| compound | space group | method | volume [Å³ per atom] | lab value |
|---|---|---|---|---|
| LaSn | #141 | r2SCAN | 32 | - |
| GaGeMo | #43 | r2SCAN | 15 | - |
| Zn6Al10B | R-3m | r2SCAN | 15 | - |
| BiO7TlY2 | #20 | r2SCAN | 14 | - |
| BiLi2O6Ta | #146 | r2SCAN+rVV10 | 11 | - |
| Cu3Te | #59 | r2SCAN | 17 | - |
| Hf3N8Ti2Zr2 | #12 | r2SCAN | 12 | - |
| La2Pd3S4Sr | #122 | r2SCAN | 21 | - |
| CdMg4S5 | #194 | r2SCAN+rVV10 | 18 | - |
| Hg2SbF6 | P-1 | r2SCAN+rVV10 | 17 | - |
| AgO5SbSi | #52 | r2SCAN | 13 | - |
| Al6MgO16Sc4 | #12 | r2SCAN | 11 | - |
| CaSnO3 (calcium stannate) | #62 | r2SCAN+rVV10 | 12 | volume 12.42 Å³/atom (diffraction) |
| As2Cu3Mn | #51 | r2SCAN | 15 | - |
| CuTi8N7 | P4332 | r2SCAN | 10 | - |
| Ac3AlO6 | #36 | HSE06 | 17 | - |
| B12Hf3PbTi4Tl | #156 | r2SCAN | 11 | - |
| Au3Sr2 | #166 | r2SCAN+rVV10 | 29 | - |
| ScHf5S8 | Cm | r2SCAN | 19 | - |
| Gd2MgO2Se2 | R-3m | r2SCAN | 19 | - |
| HfRuTe | #216 | r2SCAN+rVV10 | 20 | - |
| GaO10Ti4Tl | #87 | r2SCAN | 12 | - |
| C54 titanium digermanide | #70 | LDA | 15 | volume 15.97 Å³/atom (diffraction) |
| KZr4In3 | P-4m2 | r2SCAN+rVV10 | 28 | - |